At the HSE03 level, rhombohedral BTO [R3m] shows a calculated E_g of 3.78 eV. Experiment gives BaTiO3 (tetragonal perovskite) a band gap of 3.2 eV (approximate value).

According to DFT (LDA), MgGeN2 [R3m] (+2% biaxial strain in the (0001) plane, other dimensions held) has a calculated E_g of 0.00 eV. Experimentally, MgGeN2 (Pna21) has a band gap of 4.28 eV (film, optical transmittance).

At the DFT-PBE level, K2GeF6 [P-3m1] (+1% uniaxial strain along [0001], other dimensions held) shows a calculated E_g of 6.11 eV.

According to DFT-PBEsol, rutile tin dioxide has a calculated E_g of 0.92 eV. Experimentally, it has a band gap of 3.6 eV (tetragonal).